Li4CoN2 (Immm) by optB86b-vdW => computed band gap 0.00 eV
Ca₄Co₃Ir₃Pb₂ (R3̄m), +2% (0001) biaxial strain by r2SCAN => volume 20.2 Å³ per atom
HfVSe₄ (P2₁/m), spin-paired calculation by LDA => density of states within about 0.4 eV of the Fermi level 0.580 states/eV per atom
HfRu₂NiGe₂ (P4̄m2) by MACE-MPA-0 (machine-learned potential) (remark: without LO-TO splitting) => top optical phonon 211 cm⁻¹
Ti4Co3IrBi4 (P-43m) by LDA (remark: doubtful: it includes the strain energy of another functional's geometry) => energy of formation -0.30 eV per atom
CrCo₇ (P4/mmm), -1.5% (001) biaxial strain by r2SCAN (remark: doubtful) => energy relative to the unstrained cell 2.828 meV/atom, mean in-plane stress, positive in tension -3.091 GPa
Ag₂CdSiS₂Se₂ (C2) by HSE06 => computed smallest direct gap 1.901 eV, median energy of the optical transitions 6.526 eV
SnHg₃S₄ (P4̄3m), +2% biaxial strain parallel to (001), zero out-of-plane strain by evGW0@PBEsol => computed band gap 0.93 eV
Ta₄Mo₃ (C2/m), +0.5% (001) biaxial strain by EAM (force field) => energy relative to the unstrained cell 0.836 meV/atom, mean in-plane stress, positive in tension 1.580 GPa
GeSe3 (P21/m) by r2SCAN+rVV10 => lattice constant a 5.649 Å, lattice constant b 3.914 Å, lattice constant c 9.348 Å, density 5.199 g/cm³, mean distance to the nearest neighbour 2.405 Å, β of the conventional cell 106.9 ° [lab value: GeSe3 (amorphous): density 4.355 g/cm³ (293 K)]
NaSrGeNbO₆ (F4̄3m) by HSE06+BSE => binding energy of the lowest direct exciton 0.956 eV, refractive index at 589 nm with excitons 2.151
LaSeCl (Pmmn), on the lattice of YSeCl by HSE06+D3 (remark: doubtful) => hole mass (harmonic mean over directions) 0.485 m_e
ordered Ga₀.₃₇₅Al₀.₆₂₅P₀.₈₇₅As₀.₁₂₅ (R3m) by MACE-MPA-0 (machine-learned potential) => volume 21.1 Å³ per atom
ZrTi₂Pt₃Si₃ (P3m1), +2% biaxial strain parallel to (0001), zero out-of-plane strain by M08-SO => computed band gap 3.54 eV
Nb₃SbO₈F₄ (Pmm2) by HSE06 => volume 15.0 Å³ per atom
La₃CuZn₂CdSi₂ (Amm2) by PET-MAD-S 1.6 (machine-learned potential) (remark: without LO-TO splitting) => top optical phonon 242 cm⁻¹
Co₇Sn (Fm3̄m) by r2SCAN => density of states within about 0.2 eV of the Fermi level 0.638 states/eV per atom, spin polarisation near the Fermi level -46.90 %, largest spin moment on one atom 1.863 μB
Sr2HgAsSb (Cmc21) by BEEF-vdW => volume 32.6 Å³ per atom
C₁₀H₇I₂NO₃S (P1̄) by rVV10 => mean electron mass 6.80 electron masses
ZrSnSe₂S₂ (P4̄) by LDA (remark: doubtful) => hole mass (harmonic mean over directions) 1.385 m_e
Fe₂Pt₆CuAg (Cm) by WC => density of states within about 0.2 eV of the Fermi level 0.694 states/eV per atom, spin polarisation near the Fermi level -32.28 %, largest spin moment on one atom 3.042 μB
Cs₂K₂HgSb₂ (R3̄m) by HLE16 => mean electronic relative permittivity 4.118, long-wavelength refractive index (mean over directions) 2.029
CS2 (Pnma), at 1.5 GPa by HSE06+D3 (remark: without LO-TO splitting) => top optical phonon 1578 cm⁻¹ [lab value: CS2 (Cmce) at ambient pressure: highest zone-centre phonon 1530 cm⁻¹ (ATR infrared)]
anatase HfO₂ (I4₁/amd) by PBEsol => mean electron mass 0.58 electron masses
Na₂SnCl₄ (Cmmm) by HSE06 (remark: doubtful: it includes the strain energy of another functional's geometry) => energy of formation -1.50 eV per atom
MoPd₃ (R3̄m) by AM05 => density of states within about 0.2 eV of the Fermi level 1.046 states/eV per atom, mean Fermi velocity 3.764 10⁵ m/s
ordered WPtSe₂.₅Te₁.₅ (P3m1) by HSE12s => computed band gap 0.00 eV
Ta₃VC₄ (Pm3̄m) by PET-OMat-S (machine-learned potential) => volume 10.8 Å³ per atom
BaTa₃O₈ (C2/m), in the BaV₃O₈ lattice by LDA => computed band gap 0.00 eV
TiNi₂Si₆ (P3̄m1), -1% (0001) biaxial strain by r2SCAN+rVV10 => density of states within about 0.2 eV of the Fermi level 0.350 states/eV per atom
Fe₅Pt₄ (I4/mmm), FM ordering by PBEsol => lattice constant a 7.979 Å, lattice constant c 3.726 Å, density 14.83 g/cm³, mean distance to the nearest neighbour 2.577 Å
FeAu₃Cu (C2/c) by PBEsol => volume 15.0 Å³ per atom